Sr2Au (space group Cmce), with the lattice vectors of Ba2Au by AM05 (remark: doubtful: it relaxed to a cell whose proportions differ from the given one's by over 8%; without LO-TO splitting) -> maximum zone-center phonon frequency (no LO-TO splitting) 107 cm-1
ZnYAl4 (space group Immm) by DFT (PBEsol) (remark: without LO-TO splitting) -> maximum zone-center phonon frequency (no LO-TO splitting) 341 cm-1
AlIn3Te4 (space group Pm-3m) by DFT (PBEsol) (remark: without LO-TO splitting) -> maximum zone-center phonon frequency (no LO-TO splitting) 132 cm-1
COS (space group R3m), P = 1.5 GPa by HSE06+D3 (remark: without LO-TO splitting) -> maximum zone-center phonon frequency (no LO-TO splitting) 2097 cm-1 [experiment: COS (R3m): highest zone-centre phonon 2004 cm⁻¹ (film, 65 K, infrared transmission at normal incidence)]